We ran DFT (PBEsol) on Cu2Pb2PBi3 [C2] and found that its ΔE_f is 0.21 eV/atom.

We ran PET-OMAD-S (machine-learned potential) on Pb₂Bi₂S₅ [P3m1] (ordering with P3m1 symmetry, 36% of pairs unlike) (remark: doubtful: it includes the strain energy of another functional's geometry) and found that its E_rel (reference: P-3m1 ordering, 29% unlike pairs) is 19.16 meV/atom.

We ran DFT (r2SCAN) on PtZn₂Ge [P6₃/mmc] ((0001) biaxial strain, ε_∥ = +3%, ε_⊥ = 0) and found that its near-Fermi-level density of states (DOS, window half-width ≈ 0.2 eV) is 0.162 states/eV per atom, its E_strained − E_unstrained is 29.04 meV/atom and its average in-plane normal stress (+ tensile, − compressive) is 9.006 GPa.

When In₃Ga₂P₄As [I-4m2] is calculated with PET-OMAD-S+D3(BJ) (machine-learned potential), the ΔE_f is -0.21 eV/atom.

When LaTaN2O [Fmmm] (started as C2/m) is calculated with DFT (LDA), the ΔE_f is -2.30 eV/atom.

When BaPd₂Cd [Pmmn] is calculated with DFT (PBEsol) (remark: without LO-TO splitting), the highest-frequency Γ mode without LO–TO splitting is 205 cm^-1.

We ran MS1 on In₂Al₅P₅Sb₂ [R3m] and found that its calculated band gap E_g is 0.69 eV.

We ran r²SCAN+rVV10 on ZrSeTe [P3m1] (ε_biax = -1.2% in the (0001) plane) and found that its cell volume per atom is 27.8 Å³ per atom.

We ran DFT (r2SCAN) on HfFePtSi₂ [I-4m2] and found that its ΔE_f is -0.65 eV/atom.

When RhCo2Ni [Pmm2] is calculated with DFT (PBEsol), the near-Fermi-level density of states (DOS, window half-width ≈ 0.2 eV) is 1.012 states/eV per atom, the mean Fermi speed is 2.831 10⁵ m/s, the spin polarisation in the vicinity of the Fermi level is -34.32 %, the shear modulus (VRH average) is 111.4 GPa, the Hill Young's modulus E_H is 289.2 GPa and the largest atomic spin magnetic moment is 1.759 μB.

We ran hybrid DFT (HSE06) on LaNiAl [P-6m2] and found that its calculated band gap E_g is 0.00 eV. In the lab, LaNiAl (phase not stated) shows a band gap of 0 eV (a metal, no gap).

When Zn₇S₅SeTe [R3m] ([0001] axis strained uniaxially by +0.5%) is calculated with hybrid DFT (HSE06), the average transverse strain is -0.121 %.

We ran PET-OMAD-S+D3(BJ) (machine-learned potential) on C₁₄H₁₂N₂O₄ [P-1] (at a pressure of 6 GPa) and found that its cell volume per atom is 7.1 Å³ per atom. In experiments on C14H12N2O4 (P-1) at ambient pressure, the volume is 9.71 Å³/atom (173 K, diffraction).

When KAlBiH [P3m1] is calculated with DFT (r2SCAN), the electron effective mass is 0.08 m_e.

When YScO₄ [Cm] is calculated with AM05, the calculated direct band gap is 3.544 eV.

We ran DFT (PBEsol) on tetragonal Mo₅Si₃ (at a pressure of 6 GPa) and found that its cell volume per atom is 13.7 Å³ per atom. Experimentally, Mo5Si3 (I4/mcm) at ambient pressure has a volume of 14.17 Å³/atom (diffraction).

When HfW2S8 [P-3m1] is calculated with DFT (LDA), the calculated band gap E_g is 0.61 eV.

When tetragonal CHN (at a pressure of 1 GPa) is calculated with HSE06+D3, the calculated direct band gap is 8.476 eV.

We ran r²SCAN+rVV10 on Ta₃WTi₂C₆ [P-3m1] and found that its cell volume per atom is 10.6 Å³ per atom.

We ran DFT (r2SCAN) on CdZn3S3Se [Amm2] and found that its ΔE_f is -0.86 eV/atom.

We ran r²SCAN+D3(BJ) on ZrTi₄S₁₀ [P-3m1] and found that its elastic stiffness coefficient c33 is 44.25 GPa, its elastic stiffness coefficient c44 is 13.65 GPa and its ν_H is 0.210.

When MnNbZn4 [F-43m] is calculated with PET-OMat-S (machine-learned potential), the lowest Γ-point phonon frequency excluding acoustic modes (imaginary reported as negative) is 79.76 cm^-1.

We ran DFT (r2SCAN) on TiAl2 [I41/amd] (+0.75% biaxial strain in the (001) plane) and found that its strain perpendicular to the (001) plane is -0.430 %.

When ZrTi₂SnS₈ [P2] is calculated with GFN1-xTB (tight binding) (remark: doubtful: it relaxed to a cell whose proportions differ from the given one's by over 8%), the cell volume per atom is 17.9 Å³ per atom.

When Ti₃PtAu₂ [P4/mmm] is calculated with DFT (r2SCAN), the near-Fermi-level density of states (DOS, window half-width ≈ 0.2 eV) is 1.091 states/eV per atom, the spin polarisation in the vicinity of the Fermi level is 34.36 % and the largest atomic spin magnetic moment is 1.011 μB.

When Rb₂Sc₂P₂S [I4/mmm] is calculated with hybrid DFT (HSE06), the calculated band gap E_g is 0.00 eV.

We ran PET-MAD-S 1.6 (machine-learned potential) on AlGaS₂Te [P4₃] and found that its aggregate shear-wave velocity V_S is 2.504 km/s and its Debye temperature from elastic constants is 278.5 K.

When C₅H₁₄ClN₃ [P2₁/c] (at a pressure of 6 GPa) is calculated with HSE06+D3, the calculated direct band gap is 5.855 eV.

When CrPd₂Zn₆ [C2/m] is calculated with DFT (PBEsol), the near-Fermi-level density of states (DOS, window half-width ≈ 0.2 eV) is 0.384 states/eV per atom, the spin polarisation in the vicinity of the Fermi level is 18.18 % and the largest atomic spin magnetic moment is 3.269 μB.

We ran DFT (PBEsol) on MoWN₂ [P-6m2] (at a pressure of 20 GPa) and found that its cell volume per atom is 9.6 Å³ per atom.

When Pb₂Mg₆Se₄Te₃S [Fmm2] (ε_biax = -3% in the (001) plane) is calculated with DFT (PBEsol), the electron effective mass is 0.37 m_e.

When LaAgAuGa₂ [P4/nmm] is calculated with r²SCAN+rVV10, the cell volume per atom is 20.7 Å³ per atom.